DFT results

K2TaNbO6 in R3m, at 4 GPa / HSE06@PBE / theoretical band gap: 3.9 eV; vs experimental value: KTa0.5Nb0.5O3 (alloy) at ambient pressure: band gap 3.6 eV
Ti2ZrPb3O9 in Cmm2 / HSE06 hybrid DFT / theoretical band gap: 3.5 eV
Pb2ZrTiO6 in R3m, +0.5% biaxial strain in the (0001) plane / DFT (PBEsol) / theoretical band gap: 2.6 eV
GeSi3O8 in Pmmm / PBE0@PBE / theoretical band gap: 6.7 eV
SiC in Pmma, at 4 GPa / r2SCAN meta-GGA / theoretical band gap: 0.0 eV; vs experimental value: SiC (3C) at ambient pressure: band gap 2.3 eV (indirect; same value listed for 0 K and room temperature)
Ni2ZrCoSi4 in Pm / r2SCAN meta-GGA / theoretical band gap: 0.0 eV
AgCo in P3m1, -1.5% biaxial strain in the (0001) plane, other dimensions held / DFT (PBEsol) / theoretical band gap: 0.0 eV
ordered Mg0.5Zn0.5F2 in Cmmm / HSE06@PBE / theoretical band gap: 7.3 eV
β-MoSi2 / HSE06 hybrid DFT / theoretical band gap: 0.5 eV
Na9Ga4 in Cmcm, +3% biaxial strain in the (001) plane, other dimensions held / DFT (PBEsol) / theoretical band gap: 0.0 eV
Hg2Sb2Te5 in P-3m1 / LDA (VWN) / theoretical band gap: 0.0 eV
NiLi2O2 in Immm / rev-vdW-DF2 / theoretical band gap: 0.6 eV
InGa3Se3S in P3m1, +1% biaxial strain in the (0001) plane / vdW-DF-cx / theoretical band gap: 0.4 eV
PbF2 in Fm-3m / HSE06@PBE / theoretical band gap: 5.7 eV; vs experimental value: band gap 5.0 eV (cubic)
trigonal Cs3Sb2Cl9 in P321 / PBE0@PBE / theoretical band gap: 3.5 eV; vs experimental value: optical gap 2.96 eV (powder, diffuse reflectance)
In2B3N5 in Fmm2, at 1.5 GPa / HSE06@PBE / theoretical band gap: 2.8 eV
NiCo3Si8 in I4/mmm / LDA (VWN) / theoretical band gap: 0.0 eV
ordered Sn0.5Si0.5O2 in Cmmm / HSE06 hybrid DFT / theoretical band gap: 3.6 eV
CuSr2Cl4I2 in I4/mmm, at 3 GPa / r2SCAN meta-GGA / theoretical band gap: 0.0 eV
ordered W2Ga0.5Al0.5C in P-6m2, +1% uniaxial strain along [0001] / SCAN / theoretical band gap: 0.0 eV
PdRb2Te2 in Immm, -1.5% biaxial strain in the (001) plane / HSE06@PBE / theoretical band gap: 0.9 eV
ordered Sc2Se1.5Te1.5 in C2 / WC / theoretical band gap: 0.6 eV
SnNi2Sc2Te in R3m / DFT (PBE) / theoretical band gap: 0.2 eV
HfWTe4 in P3m1, at 2 GPa / DFT-LDA / theoretical band gap: 0.0 eV
Sc3InN4 in Pm-3m / HSE06 hybrid DFT / theoretical band gap: 1.3 eV
Ba2ZrTiO6 in P4/mmm, at 8 GPa / HSEsol / theoretical band gap: 3.3 eV; vs experimental value: Ba2ZrTiO6 (alloy, Pm-3m) at ambient pressure: band gap 3.3 eV (diffuse reflectance)
TiHfCN in R3m, +1% uniaxial strain along [11-20] / DFT (PBE) / theoretical band gap: 0.0 eV
rutile VO2 in P42/mnm / SCAN / theoretical band gap: 0.0 eV; vs experimental value: VO2 (monoclinic M1, P21/c): band gap 0.7 eV (approximate, insulating phase below 68 C)
NiPtSi in F-43m, -1.5% biaxial strain in the (110) plane / DFT (PBEsol) / theoretical band gap: 0.0 eV; vs experimental value: unstrained NiPtSi (P-62m): band gap 0 eV (metallic, no gap)
AlCuCl2Br2 in Cm, +2% uniaxial strain along [010] / HSE06 hybrid DFT / theoretical band gap: 3.1 eV; vs experimental value: unstrained AlCuCl2Br2 (alloy, P-42c): optical gap 4.39 eV (diffuse reflectance onset)
LiPSe2 in C2/m / DFT (PBEsol) (remark: doubtful: the gap is so narrow that the bands may be crossed or inverted) / theoretical band gap: 0.1 eV
PbLi2GeS4 in I-4, -3% biaxial strain in the (001) plane / HSE06 hybrid DFT / theoretical band gap: 2.0 eV; vs experimental value: unstrained PbLi2GeS4 (I-42m): band gap 2.41 eV